Computed values

Q: What does hybrid DFT (HSE06) give for Eu2Au4AgSn3 (P-4m2)?
A: The DOS near EF (about ±0.2 eV) is 0.305 states/eV per atom, the spin polarization P close to the Fermi level is 0.34 % and the maximum atom-resolved spin moment is 7.007 Bohr magnetons.

Q: What does rev-vdW-DF2 give for H3 O4 P1 (#8)?
A: The average volume per atom is 9.2 Å³ per atom.
As measured, H3 O4 P1 (P212121) has a volume of 8.64 Å³/atom (295 K, diffraction).